Computed values

Li2Fe2NbO6 (P1) | r²SCAN+U | cell volume per atom: 10.0 Å^3/atom
Co2I3Cl (C2) | HSE | cell volume per atom: 38.7 Å^3/atom
Ba2YInSe5 (P-1) | r²SCAN+rVV10 | cell volume per atom: 30.2 Å^3/atom [experiment: Ba2YInSe5 (Cmc21): volume 29.37 Å³/atom (153 K, diffraction)]
KCuMoS4 (I-4) | r²SCAN | cell volume per atom: 25.0 Å^3/atom
TlAlF4 (I-42m) | GGA-PBE | cell volume per atom: 21.2 Å^3/atom [experiment: TlAlF4 (P4/mmm): volume 13.87 Å³/atom (diffraction)]
AlOF (Pnma) | GGA-PBE | cell volume per atom: 10.4 Å^3/atom
LiCuFe2Te2Se2 (P2221) | GGA-PBEsol | cell volume per atom: 23.1 Å^3/atom
KB5O7(OH)2·H2O (P21/c) | r²SCAN+rVV10 | cell volume per atom: 9.7 Å^3/atom [experiment: volume 10.09 Å³/atom (293 K, diffraction)]
CoPd2Cl6 (P-31m) | r²SCAN+U | cell volume per atom: 22.8 Å^3/atom
RaBa2Sb2 (Pnma) | r²SCAN+rVV10 | cell volume per atom: 44.7 Å^3/atom
RbNbBr6 (C2/c) | GGA-PBE | cell volume per atom: 40.3 Å^3/atom
Na2ZnTiO4 (Pc) | r²SCAN | cell volume per atom: 13.7 Å^3/atom